formula, symmetry, case, functional, remark, result, experimental value
Zr2NbIr, Ama2, -, r2SCAN meta-GGA, -, dimensionless electron–phonon coupling λel-ph 0.961; mean free path of electrons at 300 K 1.643 nm, -
Hf3VCN3, I4mm, -, DFT (PBEsol), not the ground state, calculated E_gap 0.00 eV, -
Cs2PbClBr5, I4mm, -, HSE06 hybrid DFT, -, calculated direct band gap 1.622 eV, -
barium hexafluoroiridate(IV), R-3m, "biaxial ε∥ = -1.5%, (11-20) plane", SevenNet-l3i5 (machine-learned potential), -, ΔE vs. the undeformed cell 1.987 meV/atom; avg. in-plane stress (+ = tension) -1.446 GPa, -
In3GaAsPSb2, Cm, -1.5% biaxial strain in the (001) plane, r2SCAN meta-GGA, -, lowest optical-branch frequency at the BZ center (negative for an imaginary mode) 36.30 cm-1, -
MgAl2Se4, P-42m, -, DFT (PBEsol), without LO-TO splitting, highest optical phonon frequency at Γ 411 cm-1, -
KBC, P6_3/mmc, -, r2SCAN+D3(BJ), -, formation energy 0.08 eV per atom, -
LaGaAl, P-6m2, -, vdW-DF3-opt1, -, atomic volume 24.0 Å³/atom, -
tantalum tetratelluride, P4/mcc, +1.6% axial strain in the [001] direction, DFT-LDA, -, calculated E_gap 0.00 eV, "unstrained TaTe4 (P4/mcc): band gap = 0 eV (metallic, no gap)"
Co2TaSi2, I4/mmm, -, DFT (PBEsol), -, bulk modulus K 233 GPa, -
La2ScAg, P4mm, -, N12, -, atomic volume 28.1 Å³/atom, -
CdHgSSe, P3m1, -, r2SCAN+rVV10, -, formation energy -0.51 eV per atom, -
Hf3S2Se2Te2, P3m1, "-2.25% (0001) biaxial strain, out-of-plane dimension fixed", rVV10, without LO-TO splitting, highest optical phonon frequency at Γ 293 cm-1, -
HfMnRu2, P4/mmm, -, HSE06 hybrid DFT, -, electronic density of states near the Fermi level (within about 0.2 eV) 0.385 states/eV per atom; spin polarization around the Fermi energy 35.46 %; max. atomic spin moment ms 4.157 μB, -
Y3LiNiCuAl3, P-6, -, optB86b-vdW, -, electronic density of states near the Fermi level (within about 0.2 eV) 0.877 states/eV per atom, -
NaGaSi, P6_3/mmc, -, DFT (PBEsol), -, bulk modulus K 38 GPa, -
indium monosulfide, R3m, -, DFT-LDA, -, calculated E_gap 0.59 eV, "InS (orthorhombic, Pnnm): band gap = 2.11 eV (single crystal, 10 K, optical absorption)"
FeCoAl2, Fm-3m, at 15 GPa, EAM (force field), -, lowest optical-branch frequency at the BZ center (negative for an imaginary mode) 226.1 cm-1, -
HfW2O8, P-3m1, +1.6% biaxial strain in the (0001) plane, optB88-vdW, doubtful: it relaxed to a cell whose proportions differ from the given one's by over 8%, lowest optical-branch frequency at the BZ center (negative for an imaginary mode) 61.28 cm-1, -
TiV2Co6Sn3, Immm, at a pressure of 8 GPa, PET-OMat-S (machine-learned potential), -, atomic volume 13.2 Å³/atom, -
Mo6GaSi, Pm-3, -, DFT (PBEsol), -, electronic density of states near the Fermi level (within about 0.2 eV) 0.495 states/eV per atom; isotropic shear modulus μ (Hill approximation) 136.1 GPa; aggregate Young's modulus Y (VRH) 347.3 GPa; elastic stiffness constant C11 485.8 GPa; elastic stiffness constant C12 144.4 GPa; elastic stiffness constant C44 116.9 GPa, -
Al4GeSiO10, Amm2, -, r2SCAN meta-GGA, -, unit-cell edge length a 9.267 Å; b 3.553 Å; unit-cell edge length c 9.257 Å; density 4.017 g/cc; average nearest-neighbor distance ⟨dNN⟩ 1.800 Å, -
VWIrPt, Pmmm, -, MS0, -, electronic density of states near the Fermi level (within about 0.2 eV) 0.468 states/eV per atom; ⟨vF⟩ 6.083 10⁵ m/s, -
Y8Si5C, I-4, -, r2SCAN meta-GGA, -, atomic volume 23.3 Å³/atom, -
NaLiMgTe2, P3m1, -, DFT (PBEsol), -, atomic volume 27.6 Å³/atom, -
NaICl2, P6_3/mmc, -, PET-OMAD-S+D3(BJ) (machine-learned potential), without LO-TO splitting, highest optical phonon frequency at Γ 298 cm-1, -
CdHg2Zn3Te6, P3m1, -, Stillinger-Weber (force field), without LO-TO splitting, highest optical phonon frequency at Γ 270 cm-1, -
wolframite-type gallium tantalate, -, -1% axial strain in the [100] direction, DFT (PBEsol), -, "lowest optical-branch frequency at the BZ center (negative for an imaginary mode) 113.3 cm-1; orientationally averaged electronic relative permittivity εr,∞ 5.073; long-wavelength index of refraction (isotropic average) 2.252", -
Pb4Zn2SeTe5, P3m1, -, DFT (PBEsol), -, density 8.014 g/cc; average nearest-neighbor distance ⟨dNN⟩ 2.971 Å; unit-cell edge length a 4.315 Å; unit-cell edge length c 21.54 Å; mean distance between the zinc site and the 6 closest atoms 2.885 Å, -
MgCd4Se5, R3m, "biaxial ε∥ = +1.2%, (0001) plane", DFT-LDA, doubtful: the cell isn't fully relaxed, ΔE vs. the undeformed cell 2.206 meV/atom; avg. in-plane stress (+ = tension) 1.083 GPa, -
W2AlC, P6_3/mmc, -, DFT (PBEsol), -, phonon-limited basal-plane resistivity at 300 K 25.87 μΩ-cm; phonon contribution to the c-axis resistivity at 300 K 46.95 μΩ-cm; dimensionless electron–phonon coupling λel-ph 0.731; mean free path of electrons at 300 K 3.453 nm, -
Ga2AlAs3, I-4m2, on the lattice of Ga2AlP3, evGW0@r2SCAN, -, calculated E_gap 1.83 eV, -